r2SCAN+rVV10 gives KRhSe₂ in R3̄m a bulk modulus K of 62 GPa.
r2SCAN predicts that Zr₃₂O₉N₂₇ in P31m has a bulk modulus K of 217 GPa.
r2SCAN+rVV10 gives Tl₄HfSe₄ in P1̄ a bulk modulus K of 25 GPa.
r2SCAN predicts that MgTi₄S₈ in F4̄3m has a bulk modulus K of 64 GPa.
r2SCAN predicts that ZrAl2Ge in I4/mmm has a bulk modulus K of 114 GPa.
r2SCAN+U gives FeVO3 in R-3 a bulk modulus K of 218 GPa.
r2SCAN+rVV10 gives Cu₂MgSiTe₄ in Pc a bulk modulus K of 54 GPa.
r2SCAN gives LaBiMnO6 in P-31c a bulk modulus K of 138 GPa.
PBEsol gives Ni₃Al₂Te₂ in R3̄m a bulk modulus K of 59 GPa.
r2SCAN gives Ga(OH)₂Cl in C2/c a bulk modulus K of 15 GPa.
r2SCAN predicts that HfTiO₄ in P1̄ has a bulk modulus K of 183 GPa. Experimentally, HfTiO4 (columbite-type (alpha-PbO2), disordered cations, Pbcn) has a bulk modulus of 147 GPa (ceramic, 300 K, high-pressure x-ray diffraction).
r2SCAN gives Na₂Li₈O₅ in C2/m a bulk modulus K of 66 GPa.
r2SCAN+U predicts that Sr₃PbMn₄O₁₀ in Pmn2₁ has a bulk modulus K of 122 GPa.
r2SCAN+rVV10 gives Mg₄As₂O in I4/mmm a bulk modulus K of 85 GPa.
r2SCAN+rVV10 gives Hg₃Cd₇F₂₀ in C2/m a bulk modulus K of 116 GPa.
r2SCAN gives Cu₅Au₃Te in P4/nmm a bulk modulus K of 119 GPa.